Simulation summary

With MACE-MPA-0 (machine-learned potential), we obtain for O$_6$Pb$_2$SnZr in Amm2, No. 38 (under biaxial strain of +1% in the (001) plane) an E$_{strain}$ of 1.867 meV per atom and a ⟨σ$_∥$⟩ (tension positive) of 2.017 GPa.
Calculations on CaCsF$_6$V in Imma, No. 74 with PBE+U yield a lattice parameter along the a axis of 7.863 Å, a b-axis length of 7.941 Å and a cell parameter along the c axis of 10.87 Å.
With GW (G0W0@PBE), we obtain for sphalerite-type cadmium telluride a calculated smallest direct gap of 1.200 eV. When it is measured, the band gap is 1.56 eV (zincblende, 300 K).
With SevenNet-l3i5 (machine-learned potential), we obtain for spinel tin nitride an average volume per atom of 14 Å3/atom.
Calculations on ideal β-cristobalite germania with PBEsol yield an average volume per atom of 22 Å3/atom. Experimentally, GeO2 (P42/mnm) has a volume of 9.21 Å³/atom (diffraction).
Calculations on TaMo in Cmmm with r2SCAN yield an average volume per atom of 17 Å3/atom.
With PBE, we obtain for Ge$_2$SeSn$_2$Te$_3$ in Cm, No. 8 (uniaxial [001] strain of +0.75%) (remark: doubtful: the gap is so narrow that the bands may be inverted) an electron effective mass of 0.18 m_0.
With LDA, we obtain for AsCu$_2$PPb in P4mm, No. 99 a calculated bandgap energy of 0.0 eV.
Calculations on cubic tantalum nitride with PBE yield an average Fermi velocity of 10.29 10⁵ m/s.
With PBE, we obtain for SSe$_5$Sn$_3$ in P3m1, No. 156 (uniaxial [0001] strain of -3%) (remark: doubtful: the gap is so narrow that the bands may be inverted) an electron effective mass of 0.25 m_0.
With PBE+D3, we obtain for orthorhombic ZnSiN2 in Pna21 (+3% uniaxial strain along [010]) a calculated bandgap energy of 3.0 eV.
Calculations on cubic aluminum phosphide (under +0.75% shear between [110] and [001]) with PBEsol yield a reciprocal of the direction-averaged inverse hole effective mass of 0.344 m_0, an E$_{strain}$ of 0.213 meV per atom and a shear stress of 0.444 GPa.
With PBEsol, we obtain for a two-dimensional (2D) nanosheet of germanium phosphide (both in-plane lattice constants changed by -2.4%) a calculated bandgap energy of 1.6 eV.
Calculations on 8H-zinc sulphide (under biaxial strain of +1.2% in the (0001) plane) with PET-OMat-S (machine-learned potential) yield an average volume per atom of 21 Å3/atom. Measurements on unstrained ZnS (8-layer polytype, P63mc) find a volume of 19.71 Å³/atom (diffraction).
With SevenNet-0 (machine-learned potential), we obtain for O$_5$VW in Amm2, No. 38 a lowest optical-branch frequency at the BZ center (negative for an imaginary mode) of -406.6 cm-1.
Calculations on γ-titanium aluminide (under biaxial strain of -1.2% in the (100) plane) with PBE yield an average volume per atom of 16 Å3/atom.
With MACE-MPA-0 (machine-learned potential), we obtain for Ga2AlSbAs2 in P3m1 a shear modulus (VRH average) of 26.90 GPa, an aggregate Young's modulus Y (VRH) of 69.46 GPa, an elastic constant C$_{11}$ of 96.44 GPa, an elastic constant C$_{12}$ of 35.98 GPa, an elastic constant C$_{13}$ of 30.76 GPa and an elastic constant C$_{33}$ of 111.9 GPa.
With PBE, we obtain for MoCr3O8 in P2/m (-2.4% uniaxial strain along [001]) a DOS near E$_F$ (about ±0.4 eV) of 0.322 states/eV per atom, a spin polarisation in the vicinity of the Fermi level of 65.84 % and a maximum local spin moment of 2.496 Bohr magnetons.
With HSE03, we obtain for AgCuS$_4$Sc$_2$ in I$\bar{4}$, No. 82 a calculated smallest direct gap of 2.483 eV.
With r2SCAN, we obtain for AlInN$_2$ in Cm, No. 8 (under biaxial strain of +1.5% in the (001) plane) a lattice parameter along the a axis of 12.30 Å, a b-axis length of 3.353 Å, a cell parameter along the c axis of 5.751 Å, a ρ of 5.408 g/cc, an average nearest-neighbor distance of 1.968 Å and a shortest bond length from In to its first coordination sphere of 2.111 Å.
Calculations on B20 nickel monosilicide in P2$_1$3, No. 198 with LDA yield an average volume per atom of 11 Å3/atom. When NiSi (Pnma) is measured, the volume is 12.10 Å³/atom (diffraction).
With r2SCAN, we obtain for GeSn in Pmna, No. 53 a DOS near E$_F$ (about ±0.2 eV) of 0.069 states/eV per atom.
With EAM (force field), we obtain for FeNiPt$_2$ in P4/mmm, No. 123 a lowest optical-branch frequency at the BZ center (negative for an imaginary mode) of 101.5 cm-1.
Calculations on MnOSZn in P3m1, No. 156 with PBE yield an enthalpy of formation of -1.0 eV/atom.
Calculations on BrCl$_2$Cs$_3$IK in P4/mmm, No. 123 (under +3% shear between [001] and [100]) with LDA yield an electron effective mass of 0.44 m_0.
With PBEsol, we obtain for hcp palladium (under biaxial strain of +1% in the (10$\bar{1}$0) plane) a cell parameter along the c axis of 4.605 Å, a ρ of 12.00 g/cc, an average nearest-neighbor distance of 2.703 Å, a shortest bond length from Pd to its first coordination sphere of 2.703 Å, a longest Pd bond length in the first coordination shell of 2.803 Å and a (10$\bar{1}$0) out-of-plane strain of -1.170 %. When unstrained Pd (cubic, Fm-3m) is measured, the density is 12 g/cm³ (293 K).
With PBE, we obtain for MoNbS$_4$ in P$\bar{6}$m2, No. 187 (remark: doubtful: it includes the strain energy of another functional's geometry) an enthalpy of formation of -1.0 eV/atom.
With PET-OMat-S (machine-learned potential), we obtain for Co$_6$NiPt in P$\bar{6}$m2, No. 187 (uniaxial [11$\bar{2}$0] strain of -1%) an E$_{strain}$ of 0.881 meV per atom and a σ (uniaxial, tension positive) of -2.523 GPa.
Calculations on BCuGaTe$_4$ in I$\bar{4}$, No. 82 (uniaxial [001] strain of -2%) with PBE yield a mean ε$_{trans}$ of 0.504 %.
With PBEsol+D3, we obtain for NaCl-type silver chloride (uniaxial [110] strain of +1.5%) an E$_{strain}$ of 0.261 meV per atom and a σ (uniaxial, tension positive) of 0.325 GPa.
Calculations on CdS$_2$Zn in Pm, No. 6 with SevenNet-0 (machine-learned potential) yield an average volume per atom of 23 Å3/atom.
Calculations on AsBe$_2$Na$_2$Sb in P$\bar{6}$m2, No. 187 with PBEsol yield an electron effective mass of 0.45 m_0.